Simulation summary

GaInS3 (R-3) / PBE+D3(BJ) / theoretical energy gap: 0.38 eV; vs expt.: GaInS3 (P61): band gap = 2.73 eV (imaging spectroscopic ellipsometry)
WPBr, two-dimensional structure / WC / theoretical energy gap: 0.42 eV
Si2N2O (Cmc2_1), [001], [100] shear strain component = +4.5% / HSE06@PBE / theoretical energy gap: 6.37 eV
Y2Cs2S3O (Pm) / PBE0@PBE / theoretical energy gap: 3.72 eV